Simulation summary

When Sb2SrZn2 (P-3m1) is calculated with AM05, the volume per atom is 26.8 Å^3/atom. When Sb2SrZn2 (P-3m1) is measured, the volume is 27.06 Å³/atom (diffraction).
We ran DFT (r2SCAN) on BaCaTi2O6 (P4/mmm) (+3% biaxial strain in the (110) plane) and found that its volume per atom is 12.6 Å^3/atom.
When Al2Ga3P5 (R3m) is calculated with DFT (LDA), the volume per atom is 19.8 Å^3/atom.
We ran MACE-MPA-0+D3(BJ) (machine-learned potential) on bayerite AlH3O3 (P2_1/c) (ε_biax = -1% in the (100) plane) and found that its volume per atom is 7.2 Å^3/atom.
When AsCo2Cu2Sb (P4mm) is calculated with SevenNet-l3i5 (machine-learned potential), the volume per atom is 14.4 Å^3/atom.
When Se4SnTi (P2/m) (ε_biax = -1% in the (100) plane) is calculated with DFT (LDA), the volume per atom is 22.6 Å^3/atom.
When Cu (Fm-3m) is calculated with DFT-PBE, the volume per atom is 11.8 Å^3/atom. In experiments on it, the volume is 11.50 Å³/atom (diffraction).
We ran MACE-MPA-0 (machine-learned potential) on Ni3PdSi4 (Pm) and found that its volume per atom is 12.8 Å^3/atom.
When AlTe4V (I-4) is calculated with PET-OMat-S (machine-learned potential), the volume per atom is 34.4 Å^3/atom.
When InSb (P63/mmc) is calculated with PET-MAD-S 1.6 (machine-learned potential), the volume per atom is 28.6 Å^3/atom. Measurements on InSb (F-43m) find a volume of 33.85 Å³/atom (diffraction).
We ran DFT (r2SCAN) on HfWMo2N4 (C2/m) (+2% biaxial strain in the (001) plane) and found that its volume per atom is 10.8 Å^3/atom.
We ran DFT-PBEsol on CoSc6Te2 (P-62m) (-0.5% uniaxial deformation along [0001]) and found that its volume per atom is 20.8 Å^3/atom.
When Cl2FeH4O2 (C2/m) (ε_biax = +1% in the (010) plane) is calculated with DFT-PBEsol, the volume per atom is 12.0 Å^3/atom. Measurements on unstrained Cl2FeH4O2 (C2/m) find a volume of 12.57 Å³/atom (diffraction).
When spinel Al2CdS4 is calculated with optB88-vdW, the volume per atom is 20.0 Å^3/atom. Experiment gives Al2CdS4 (I-4) a volume of 22.82 Å³/atom (diffraction).
We ran DFT-PBEsol on Hf4N5Nb (I4/mmm) (ε_biax = +4.5% in the (001) plane) and found that its volume per atom is 12.0 Å^3/atom.
We ran MACE-MPA-0 (machine-learned potential) on Al3As2InP2 (Pmm2) (+1.6% uniaxial deformation along [100]) and found that its volume per atom is 23.4 Å^3/atom.